crystal; symmetry; expt.; method; volume [Å³/atom]
LaSiAs3; Pbca; volume 23.89 Å³/atom (diffraction); DFT-r2SCAN; 23.8
Au2AgRhSc4; R-3m; -; DFT-r2SCAN; 18.8
Cu2AcLaGe2; P-3m1; -; DFT-r2SCAN; 23.0
CdB5O7F3; Cmc21; -; DFT-r2SCAN; 10.1
ZrCoRhZn; F-43m; -; DFT-r2SCAN; 14.7
NpScYO6; P-31c; -; DFT-r2SCAN; 13.8
La2Ni2Si; Immm; -; DFT-r2SCAN; 20.0
Pd2Cm2O7; Fd-3m; -; DFT-r2SCAN; 12.6
ZrCu2Li2S4; C2/m; -; DFT-r2SCAN; 17.1
PdAl6Ge2; P-62m; -; DFT-r2SCAN; 16.7
C6H8Cl8N4Pt; Pnnm; -; r2SCAN+rVV10; 14.6
CsFePO4·6H2O; P1; -; r2SCAN+U; 10.1
Fr2AgSbCl6; Fm-3m; -; r2SCAN+rVV10; 30.3
AuLaBaTe2Se; Cmcm; -; r2SCAN+rVV10; 31.4
Ba2Cu2RhF12; P-1; -; r2SCAN+U; 13.6
MgPtAl2; Cmcm; -; DFT-r2SCAN; 17.2
PdIr2CoLa6; R3; -; DFT-r2SCAN; 29.6
CeRbS2Cl; P21/m; -; r2SCAN+rVV10; 30.6
GaPdCaSr; Amm2; -; DFT-r2SCAN; 27.7
TlMg2InCl6; C2/c; -; r2SCAN+rVV10; 28.9
MgCoGe2O6; P21/c; -; r2SCAN+U; 11.4
LaYAl3; Cmcm; -; DFT-r2SCAN; 25.7
Tl2CsClF2; P21/m; -; r2SCAN+rVV10; 28.0
PaRbTe2Cl; P21/m; -; r2SCAN+rVV10; 38.7